We ran MACE-MPA-0 (machine-learned potential) on oxygen substituting for phosphorus (O$_\text{P}$) in tetragonal Al$_{2}$PBi in #122 (1 of 8 replaced) and found that its substitutional energy is -2.04 eV.
When selenium substituting for zinc (Se$_\text{Zn}$) in zinc-blende ZnS (1 of 27 replaced) is calculated with DFT-LDA, the calculated widest DOS gap near the Fermi level E$_{F}$ is 1.027 eV and the calculated energy gap between occupied and unoccupied states is 1.027 eV. When undoped ZnS (cubic, F-43m) is measured, the band gap is 3.68 eV (298 K).
When a (010)-oriented surface of orthorhombic Al$_{2}$MgBaSi in #44 (thickness t = 9.2 Å) is calculated with r2SCAN meta-GGA, the average nearest-neighbor distance is 2.787 Å, the film thickness (nucleus to nucleus) is 7.251 Å and the closest atom–atom distance is 2.509 Å.
When monoclinic ordered Ge$_{0.5}$Si$_{3}$Sn$_{0.5}$C$_{3}$ in #8 is calculated with r2SCAN meta-GGA, the density of states within about 0.4 eV of the Fermi energy is 0.071 states/eV per atom.
We ran DFT (PBEsol) on neutral antisite ruthenium on the magnesium sublattice (Ru$_\text{Mg}$) in cubic CoRuVMg in #216 (calculated in a cell of 32 atoms) and found that its density of states within about 0.4 eV of the Fermi energy is 0.633 states/eV per atom, its DOS spin polarization near E$_{F}$ is 6.69 %, its net spin magnetization integrated over the cell is 2.343 μB and its largest on-site spin moment is 0.480 μB.
When Ti substituting for Hf in HfTaN2 in P-3m1 (1 in 9) is calculated with SOGGA, the density of states within about 0.4 eV of the Fermi energy is 0.420 states/eV per atom.
When tantalum substituting for cobalt (Ta$_\text{Co}$) in B2 cobalt monosilicide (1 of 16 replaced) is calculated with MACE-MPA-0 (machine-learned potential), the substitutional energy is 1.52 eV.
We ran DFT (PBEsol) on a (100)-oriented surface of orthorhombic Ni$_{2}$PtRu$_{3}$ in #51 (thickness t = 3.7 Å) and found that its work function is 5.17 eV.
When cubic Rh$_{3}$MgB in #221 is calculated with r2SCAN meta-GGA, the density of states within about 0.4 eV of the Fermi energy is 0.734 states/eV per atom.
When a neutral vacant copper site (Va$_\text{Cu}$) (4-fold site) in rhombohedral Cu$_{3}$Mn$_{3}$Se$_{8}$ in #166 (calculated in a cell of 28 atoms) is calculated with HSE06 hybrid DFT, the net spin magnetization integrated over the cell is 15.02 μB and the largest on-site spin moment is 3.926 μB.
We ran DFT (PBEsol) on a (100)-oriented surface of orthorhombic ordered ZnS$_{0.6}$Se$_{0.4}$ in #44 (thickness t = 5.8 Å) and found that its calculated bandgap energy is 2.13 eV.
When Sn3CuO4 in Amm2 is calculated with MS-PBEl, the density of states within about 0.2 eV of the Fermi energy is 0.222 states/eV per atom.
We ran r2SCAN meta-GGA on a (110)-oriented surface of tetragonal NiSi (nickel monosilicide) in #123 (thickness t = 9.2 Å) and found that its surface energy is 1.08 J m-2.
We ran r2SCAN meta-GGA on the (10-10) surface of 4H-SiC in P63mc (5.3 Å film, hydrogen-capped) and found that its electron affinity χ is 1.71 eV.
When the (11-20) surface of InBiO2 in R-3m (8.4 Å film) is calculated with r2SCAN+D3(BJ)-ATM, the calculated bandgap energy is 0.00 eV.
We ran HSE06 hybrid DFT on monoclinic Cd$_{2}$BaRb$_{2}$S$_{4}$ in #12 and found that its calculated density is 3.886 g/cm³, its average nearest-neighbor distance is 2.806 Å, its unit cell dimension a is 16.92 Å, its unit-cell edge length b is 4.341 Å, its cell parameter along the c axis is 8.388 Å and its conventional unit-cell parameter β is 113.5 degrees.
We ran DFT-LDA on a (100) slab of Sn$_{2}$AgRh$_{2}$ (around 11 Å in thickness, indices relative to the ordered structure's axes, outermost Rh exchanged for Ir) and found that its work function is 4.79 eV.
We ran rev-vdW-DF2 on a neutral vacant molybdenum site (Va$_\text{Mo}$) (site 4 of 4) in trigonal ordered MoS$_{0.25}$Se$_{1.25}$Te$_{0.5}$ in #156 (36-atom host supercell, chemical potentials taken from the elemental phases) and found that its formation energy E$_{f}$ is 3.80 eV.
When a (001)-oriented surface of scheelite-type europium(II) molybdate (thickness t = 8.6 Å) is calculated with r2SCAN meta-GGA, the electron affinity χ is 3.69 eV.
When α-ruthenium tetraphosphide in #14 is calculated with PET-MAD-S 1.6 (machine-learned potential), the average volume per atom is 15.7 A^3/atom. When RuP4 (P-1) is measured, the volume is 15.44 Å³/atom (diffraction).
When monoclinic In$_{2}$Au$_{2}$Mg$_{3}$Ge$_{2}$ in #8 is calculated with HSE06 hybrid DFT, the density of states within about 0.4 eV of the Fermi energy is 0.260 states/eV per atom.
We ran PET-OMat-S (machine-learned potential) on tetragonal Al$_{4}$Co$_{3}$Mn in #123 and found that its minimum optical phonon frequency ω$_{min}$ at the Γ point (imaginary modes negative) is 125.0 1/cm.
We ran DFT-LDA on silicon substituting for copper (Si$_\text{Cu}$) in cubic Cu$_{3}$AsS$_{4}$ in #215 (1 of 12 replaced) (remark: doubtful: it includes the strain energy of another functional's geometry) and found that its substitutional energy is -0.38 eV.
When tetragonal Zn$_{2}$CdSTe$_{2}$ in #119 is calculated with HSE06 hybrid DFT, the unit cell dimension a is 4.270 Å, the cell parameter along the c axis is 18.18 Å, the calculated density is 5.316 g/cm³, the average nearest-neighbor distance is 2.568 Å and the closest atom–atom distance is 2.448 Å.